{"compound": "Bi2Sb4Se3Te6", "system": "2D slab, +2% equibiaxial in-plane strain", "method": "hybrid DFT (HSE06)", "calculated VBM–CBM gap [eV]": 0.87}
{"compound": "monoclinic PdBrCl", "space_group": "Cc", "system": "under uniaxial strain of -2% in the [100] direction", "method": "optB88-vdW", "calculated VBM–CBM gap [eV]": 0.59}
{"compound": "rhombohedral Zr2CN", "space_group": "R-3m", "method": "PW91", "calculated VBM–CBM gap [eV]": 0.00}
{"compound": "monoclinic MgCdW2O8", "space_group": "P2", "system": "uniaxially strained by +3.6% along [001], zero transverse strain", "method": "HSE06@PBE", "calculated VBM–CBM gap [eV]": 4.84}
{"compound": "rutile (titania)", "measured": "band gap = 3.0 eV (rutile, direct)", "method": "PBEsol0", "calculated VBM–CBM gap [eV]": 3.97}
{"compound": "orthorhombic AlB2N3", "space_group": "Imm2", "method": "GW (G0W0@PBEsol)", "calculated VBM–CBM gap [eV]": 4.51}
{"compound": "L12 TiPt3", "system": "+0.5% equibiaxial strain in (110)", "method": "DFT (PBEsol)", "calculated VBM–CBM gap [eV]": 0.00}
{"compound": "hexagonal RbLiS", "space_group": "P63/mmc", "method": "GW (G0W0@PBE)", "calculated VBM–CBM gap [eV]": 4.16}
{"compound": "monoclinic CrVTe4", "space_group": "P2/m", "system": "+5.4% shear, axes [010] and [001]", "method": "vdW-DF-cx", "calculated VBM–CBM gap [eV]": 0.00}
{"compound": "orthorhombic Al4PAs3", "space_group": "Pmm2", "method": "GW (G0W0@PBE)", "calculated VBM–CBM gap [eV]": 1.95}
{"compound": "WMoS2Te2", "space_group": "P-6m2", "system": "-0.5% biaxial strain in the (10-10) plane", "method": "DFT (PBE)", "calculated VBM–CBM gap [eV]": 0.00}
{"compound": "trigonal Cs2RbPb3I9", "space_group": "P-3m1", "method": "DFT (LDA)", "calculated VBM–CBM gap [eV]": 0.92}
{"compound": "cubic sodium iodide", "space_group": "Fm-3m", "system": "pressurized to 1.5 GPa", "measured": "NaI (Fm-3m) at ambient pressure: band gap = 5.8 eV", "method": "DFT (LDA)", "calculated VBM–CBM gap [eV]": 3.57}
{"compound": "trigonal W3MoS7Se", "space_group": "P3m1", "method": "PBE+D3(BJ)", "calculated VBM–CBM gap [eV]": 0.70}
{"compound": "HfSiO4", "space_group": "Cmmm", "measured": "HfSiO4 (amorphous): band gap = 6.0 eV", "method": "r2SCANh", "calculated VBM–CBM gap [eV]": 3.30}
{"compound": "orthorhombic HfTa", "space_group": "Cmmm", "method": "revPBE", "calculated VBM–CBM gap [eV]": 0.00}
{"compound": "Sc3TaO7", "space_group": "Cmmm", "system": "on the lattice of Y3TaO7", "method": "DFT (PBE)", "calculated VBM–CBM gap [eV]": 2.66}
{"compound": "trigonal HfZrS2Se2", "space_group": "P-3m1", "system": "+1% equibiaxial strain in (0001)", "method": "HSEsol", "calculated VBM–CBM gap [eV]": 0.81}
{"compound": "tetragonal Th2AsPTe2", "space_group": "P-4m2", "method": "PBEsol+SOC", "calculated VBM–CBM gap [eV]": 0.00}
{"compound": "tetragonal Cd7Pb", "space_group": "P4/mmm", "method": "DFT (r2SCAN)", "calculated VBM–CBM gap [eV]": 0.00}
{"compound": "CdHgTe2", "space_group": "P-6m2", "system": "at 2 GPa", "method": "revTPSS", "calculated VBM–CBM gap [eV]": 0.00}
{"compound": "wurtzite gallium(III) arsenide", "measured": "GaAs (ZnS type, F-43m): band gap = 1.35 eV (298 K)", "method": "DFT (PBE)", "calculated VBM–CBM gap [eV]": 0.17}
{"compound": "clinocervantite (antimony(III,V) oxide)", "system": "under uniaxial strain of +3% in the [100] direction", "measured": "unstrained SbO2 (phase not stated): optical gap = 2.95 eV (UV spectroscopy)", "method": "HSE06@PBE", "calculated VBM–CBM gap [eV]": 3.22}
{"compound": "orthorhombic HfSnO4", "space_group": "Cmmm", "system": "(010)-plane biaxial strain: +1.6%, cell clamped out of plane", "method": "HSE06@PBE", "calculated VBM–CBM gap [eV]": 3.83}
{"compound": "tetragonal HfGeSi4N8", "space_group": "I-4", "method": "GFN1-xTB (tight binding)", "calculated VBM–CBM gap [eV]": 2.22}
{"compound": "wurtzite-stannite copper zinc tin sulfide", "method": "rSCAN", "calculated VBM–CBM gap [eV]": 0.40}
{"compound": "monoclinic ZrSi3O8", "space_group": "P2/m", "method": "DFT (PBE)", "calculated VBM–CBM gap [eV]": 1.31}
{"compound": "zinc-blende cuprous chloride", "system": "under uniaxial strain of -2% in the [001] direction", "measured": "unstrained CuCl (F-43m): band gap = 3.35 eV", "method": "GW (G0W0@PBE)", "calculated VBM–CBM gap [eV]": 1.67}
{"compound": "trigonal W2S3Se", "space_group": "P3m1", "system": "pressurized to 1.5 GPa", "method": "DFT (LDA)", "calculated VBM–CBM gap [eV]": 0.79}
{"compound": "monoclinic Bi4AsO4I", "space_group": "C2/m", "method": "r2SCANh", "calculated VBM–CBM gap [eV]": 0.94}
{"compound": "hexagonal stannic oxide", "space_group": "P6222", "measured": "SnO2 (rutile, P42/mnm): band gap = 3.8 eV (powder, UV-vis-NIR diffuse reflectance)", "method": "DFT (LDA)", "calculated VBM–CBM gap [eV]": 1.77}
{"compound": "NiO2", "space_group": "Fd-3m", "method": "vdW-DF2", "calculated VBM–CBM gap [eV]": 1.05}